First-principles data

monoclinic Ga2In3Mg4 in C2/m, (100) slab, t_film = 9.2 Å by DFT (PBEsol) → work function 3.98 eV
Sc4O in Pm-3m, Hf substituting for Sc (12-fold site), 1 in 32 by hybrid DFT (HSE06) → density of states within about 0.4 eV of the Fermi level 1.112 states/eV per atom
triclinic Ga3In4As3Sb4 in P1 by CAM-B3LYP → calculated widest gap near the Fermi level 2.507 eV, calculated gap between filled and empty levels 2.507 eV
cubic RuSrO3 by DFT (PBEsol) (remark: doubtful) → volume 11.9 Å³ per atom; vs lab value: RuSrO3 (Pnma): volume = 12.08 Å³/atom (diffraction)
monoclinic Mo3S5Te in Cm by HSE06+D3 → calculated band gap 1.46 eV
V2O5 in P21/c by r2SCAN+D3(BJ) → volume 14.3 Å³ per atom; vs lab value: V2O5 (Pmmn): volume = 12.80 Å³/atom (292 K, diffraction)
orthorhombic AgSbS in Pnma, (100) slab, t_film = 6.2 Å by HSE12s+SOC → electron affinity 4.22 eV
Ca2MnSnSe4 in P2/m, neutral Mn vacancy, 32-atom cell by hybrid DFT (HSE06) (remark: doubtful: the moment doesn't fit the electron count, so bands are partly filled on this k-mesh) → calculated widest gap near the Fermi level 1.776 eV, calculated gap between filled and empty levels 0.000 eV, net spin moment of the cell 13.25 μB, largest spin moment on one atom 4.675 μB
cubic In2La6O in Fm-3m, neutral La-on-In antisite, 36-atom simulation cell, with respect to the elemental phases by MS1 (remark: doubtful: it includes the strain energy of another functional's geometry) → formation energy 2.17 eV
orthorhombic MoTiW2S8 in Pmm2 by rev-vdW-DF2 → volume 18.2 Å³ per atom
AuCuGa2O4 in P-6m2 by r2SCAN+D4 → volume 11.4 Å³ per atom
n = 2 Ruddlesden–Popper Ti2Sr3O7, Sb-for-Ti substitution, site fraction 1/8 by DFT (PBEsol) (remark: doubtful: the moment doesn't fit the electron count, so bands are partly filled on this k-mesh) → net spin moment of the cell 0.555 μB, largest spin moment on one atom 0.089 μB
monoclinic Al2Ga3P4Sb in Cm, (010) slab, t_film = 7.9 Å by DFT-LDA (remark: doubtful: it includes the strain energy of another functional's geometry) → surface energy 0.92 J/m²
triclinic In7As6Sb in P1, Te-for-As substitution (site 5 of 6), site fraction 1/12 by mBEEF (remark: doubtful: it includes the strain energy of another functional's geometry) → substitution energy 0.37 eV
cubic Mo4HfSc in F-43m by DFT (r2SCAN) → lattice constant a 7.556 Å
cubic AlMoV6 in Pm-3 by hybrid DFT (HSE06) → density of states within about 0.4 eV of the Fermi level 0.701 states/eV per atom
orthorhombic CuNiLaCa in Amm2, (110) slab, t_film = 5.7 Å by DFT (PBEsol) → density of states within about 0.2 eV of the Fermi level 0.810 states/eV per atom
rhombohedral AgMg3Ba2 in R-3m, neutral Mg vacancy, 24-atom supercell by DFT-LDA → density of states within about 0.4 eV of the Fermi level 0.854 states/eV per atom
tetragonal AgAu2Mn in I-4m2, (100) slab, t_film = 4.0 Å by PBEsol+SOC (remark: doubtful) → density of states within about 0.2 eV of the Fermi level 0.498 states/eV per atom
rhombohedral Ag2AuCa4 in R-3m, neutral Ag vacancy, 28-atom simulation cell, with respect to the elemental phases by r2SCAN+SOC (remark: doubtful: it includes the strain energy of another functional's geometry) → formation energy 0.72 eV
Ti4Cu2O in Fd-3m, Fe substituting for Ti (6-fold site), 1 in 16 by DFT (r2SCAN) (remark: doubtful: the cells may be in different spin or electronic states, so their differences needn't come from the stated change) → substitution energy 0.77 eV
monoclinic AgLi2FrS2 in C2/m by PET-MAD-S 1.6 (machine-learned potential) → bulk modulus 10 GPa
RhBiBr6, neutral Bi vacancy in a sheet, 32-atom supercell by DFT (r2SCAN) → electron affinity 6.63 eV
TiZrO in P3m1 by MACE-MPA-0 (machine-learned potential) → volume 14.3 Å³ per atom